DFT results

At the PBEsol+SOC level, tetragonal Al3Mo2Cu (space group P4/mmm) (ε_biax = +2% in the (001) plane) shows an atomic volume of 15 Å3/atom.
At the PET-OMat-S (machine-learned potential) level, NiCu10Al3 (space group P3m1) (at 16 GPa) shows an atomic volume of 11 Å3/atom.
According to MACE-MPA-0 (machine-learned potential), orthorhombic Fe2Ni (space group Immm) (ε_biax = -1% in the (010) plane) has an atomic volume of 11 Å3/atom.
According to r2SCAN, hexagonal NaBeAs (space group P63/mmc) has an atomic volume of 19 Å3/atom. In experiments on it, the volume is 18.85 Å³/atom (diffraction).
According to PBEsol, trigonal Yb2O2S (space group P-3m1) (P = 3 GPa) has an atomic volume of 15 Å3/atom.
According to LDA, 1T-VS2 (P = 4.5 GPa) has an atomic volume of 15 Å3/atom.
At the PBEsol level, tetragonal InGa3P4 (space group P-4m2) shows an atomic volume of 21 Å3/atom.
At the PET-MAD-S 1.6 (machine-learned potential) level, trigonal K2PtF6 (space group P-3m1) shows an atomic volume of 15 Å3/atom. In experiments on K2PtF6 (P-3m1), the volume is 14.81 Å³/atom (diffraction).
According to r2SCAN, Ru4PtNi (space group Pm) (Amm2 order) has an atomic volume of 13 Å3/atom.
According to r2SCAN+D3(BJ), monoclinic C2H6N4Se2 (space group P21/c) (ε_biax = +1% in the (001) plane) has an atomic volume of 11 Å3/atom.
According to r2SCAN+D3(BJ), monoclinic OsHBr2Cl4 (space group C2/m) has an atomic volume of 25 Å3/atom.
At the PBEsol level, RhN2 (space group Pnnm) shows an atomic volume of 9 Å3/atom.